Computed values

At the WC level, the lithium iodide LiI (P63/mmc, #194) shows a calculated smallest valence-to-conduction band gap at the same k-point of 4.052 eV. In the lab, LiI (Fm-3m) shows a band gap of 6.0 eV. According to GW (G0W0@PBE), FeSi-type OsSi (ε_biax = -2% in the (111) plane) has a calculated smallest valence-to-conduction band gap at the same k-point of 0.791 eV. Measurements on unstrained OsSi (cubic, P213) find a band gap of 0.34 eV. According to HSE, ordered Cd0.5Hg0.5Se (P3m1, #156) has a calculated smallest valence-to-conduction band gap at the same k-point of 0.631 eV. According to HSE06@PBE, the potassium gold arsenide K2AuAs (Cmcm, #63) (ε_biax = +1% in the (001) plane) has a calculated smallest valence-to-conduction band gap at the same k-point of 1.602 eV. According to GGA-PBE, alpha-quartz SiO2 (P3221, #154) ((0001)-plane biaxial strain: +2%, cell clamped out of plane) has a calculated smallest valence-to-conduction band gap at the same k-point of 6.048 eV. As measured, unstrained SiO2 (P42/mnm) has an optical gap of 8.75 eV (single crystal, 290 K, optical absorption threshold). At the GW (G0W0@PBE) level, ordered Mg0.5Cd0.5Te (R3m, #160) shows a calculated smallest valence-to-conduction band gap at the same k-point of 2.271 eV. At the HSE06@PBE level, InGaAl8As10 (Cm) (+2% biaxial strain in the (100) plane) shows a calculated smallest valence-to-conduction band gap at the same k-point of 1.589 eV. According to PBE+D3(BJ), orthorhombic MgSiN2 (Pna21, #33) has a calculated smallest valence-to-conduction band gap at the same k-point of 4.429 eV. In the lab, MgSiN2 (Pna21) shows a smallest direct gap of 6.35 eV (film, optical transmittance). At the PBE0@PBE level, MoSSe (P3m1) shows a calculated smallest valence-to-conduction band gap at the same k-point of 2.084 eV. According to GW (G0W0@PBE), hexagonal Y2O3 (P-3m1, #164) has a calculated smallest valence-to-conduction band gap at the same k-point of 6.079 eV. In the lab, Y2O3 (Ia-3) shows a band gap of 5.6 eV (approximate value). At the PW91 level, ordered Sn0.25Ge0.75S0.5Se0.5 (Imm2, #44) (external pressure of 0.5 GPa) shows a calculated smallest valence-to-conduction band gap at the same k-point of 0.363 eV. According to SCAN, ordered Zr0.25Ti0.75O2 (P2/m, #10) has a calculated smallest valence-to-conduction band gap at the same k-point of 2.354 eV. At the HSE06@PBE level, ordered Hg0.5Zn0.5S (Cm, #8) ((001)-plane biaxial strain: +1.6%, cell clamped out of plane) shows a calculated smallest valence-to-conduction band gap at the same k-point of 1.382 eV. At the GGA-PBEsol level, a 2D sheet of lead tin chloride PbSnCl4 (+1% uniaxial strain along the shortest lattice vector) shows a calculated smallest valence-to-conduction band gap at the same k-point of 2.807 eV. At the GGA-PBEsol level, the tantalum vanadium oxide Ta3VO10 (Pm, #6) (ε_biax = -0.8% in the (001) plane) shows a calculated smallest valence-to-conduction band gap at the same k-point of 1.609 eV. At the HSE level, the tantalum niobium oxide TaNbO5 (Pm, #6) shows a calculated smallest valence-to-conduction band gap at the same k-point of 3.592 eV. According to HSE06@PBE, MgB2H8 (P42nm, #102) (ε_biax = -1% in the (100) plane) has a calculated smallest valence-to-conduction band gap at the same k-point of 6.585 eV. At the WC level, ordered Mg0.5Zn0.5O (Pmn21, #31) shows a calculated smallest valence-to-conduction band gap at the same k-point of 1.794 eV. Experiment gives Mg0.5Zn0.5O (alloy, P63mc) a band gap of 4.5 eV (film). According to DFT-LDA, NaLaZn2Cd2P4 (Pm, #6) (+3% uniaxial strain parallel to [010]) has a calculated smallest valence-to-conduction band gap at the same k-point of 0.487 eV. According to HSE06@PBE, ordered ZnSe0.5Te0.5 (P3m1, #156) (+1% uniaxial strain parallel to [0001]) has a calculated smallest valence-to-conduction band gap at the same k-point of 1.188 eV. Experimentally, unstrained ZnSe0.5Te0.5 (alloy, F-43m) has a band gap of 2.12 eV. According to GGA-PBEsol, the tungsten chromium oxide WCrO6 (Cmm2, #35) (strained +5.4% in shear between [010] and [001]) has a calculated smallest valence-to-conduction band gap at the same k-point of 0.865 eV. According to r2SCAN0, beta-Si3N4 (P63/m) (at 9 GPa) has a calculated smallest valence-to-conduction band gap at the same k-point of 7.287 eV. In experiments on Si3N4 (γ, spinel, Fd-3m) at ambient pressure, the band gap is 5.05 eV. According to DFT-LDA, GeSiN2O (Cc, #9) (ε_biax = +1.5% in the (100) plane) has a calculated smallest valence-to-conduction band gap at the same k-point of 3.540 eV. At the HSE06+D4 level, the silver sulfide Ag2S (Cmcm, #63) (remark: doubtful: the step to a band edge, which was taken from another method's bands, may not hold here) shows a calculated smallest valence-to-conduction band gap at the same k-point of 1.677 eV. As measured, Ag2S (monoclinic, P21/c) has a band gap of 1.0 eV.